Measurements on unstrained SbNbO4 (Pna21) find a volume of 13.47 Å³/atom (diffraction). Within hybrid DFT (HSE06), orthorhombic SbNbO₄ [#36] ((001) plane strained biaxially by -0.8%) is found to have a V/N of 13.9 Å^3/atom.

orthorhombic Ta₂NbV₃Mn₆ [#65] ((010) plane strained biaxially by +1%) was studied in DFT-PBEsol, where its lowest zone-center optical phonon frequency (negative if imaginary) equals 112.0 cm^-1.